Calculated properties

| compound | symmetry | system | experiment | functional | result |
|---|---|---|---|---|---|
| Ag3Zr2 | P4/nmm | (100) plane strained biaxially by +2% | - | mBEEF | calculated band gap 0.00 eV |
| Co4Si3Ge5 | P-43m | - | - | LDA | bulk modulus 161 GPa |
| ordered Hf0.25Zr0.5Ti0.25N | P-6m2 | - | - | r2SCAN | phonon-limited resistivity at 300 K 22.0 μΩ cm |
| ordered Hg0.2Zn0.8Se0.4Te0.6 | R3m | - | - | r2SCAN | volume 27.5 Å³ per atom |
| berndtite (SnS2) | P-3m1 | uniaxial strain ε = -3% along [1-100] | SnS2 (P-3m1): thermal conductivity = 3.45 W/(m K) (nanostructure, 16 nm, in the basal plane, 295 K, microfabricated thermoelectric measurement platform) | PET-OMAD-S+D3(BJ) (machine-learned potential) | mean lattice thermal conductivity at 300 K 10.89 W/(m K); lattice thermal conductivity across the c axis at 300 K 14.90 W/(m K); lattice thermal conductivity along the c axis at 300 K 2.860 W/(m K); mean lattice thermal conductivity at 300 K with a single isotope of each element 11.20 W/(m K) |
| Ga2CaS3Se | P1 | - | - | r2SCAN | density 3.465 g/cm³; mean distance to the nearest neighbour 2.368 Å; lattice constant a 6.099 Å; lattice constant b 6.109 Å; lattice constant c 6.184 Å; mean distance from the Ca site to its 4 nearest neighbours 2.858 Å |
| SnInRhRu | F-43m | - | - | rev-vdW-DF2 | formation energy -0.20 eV per atom |
| pyrite-type GeN2 | Pa-3 | - | - | LDA | lowest optical phonon at the zone centre (negative if imaginary) 225.5 cm⁻¹ |